DFT results

crystal, space group, system, measured, functional, result
N1 O1 Sb1, Cc, under biaxial strain of +1% in the (001) plane, -, PET-OMat-S (machine-learned potential), lowest optical phonon at the zone centre (negative if imaginary) 138.4 cm⁻¹
Sn3Ge5, Cm, +3% biaxial strain in the (001) plane, -, optB88-vdW, volume 29.8 Å³/atom
β-GaSe, P63/mmc, "uniaxial strain ∥ [1-100]: +1.5%, transverse dimensions constant", "unstrained GaSe (P63/mmc): smallest direct gap 1.97 eV (powder, diffuse reflectance)", mTASK, theoretical smallest direct gap 2.240 eV
O10 Sr4 Ti3, I4/mmm, under biaxial strain of -1.6% in the (110) plane, -, MACE-MPA-0 (machine-learned potential), "energy relative to the unstrained cell 6.398 meV/atom; mean in-plane stress, positive in tension -5.067 GPa"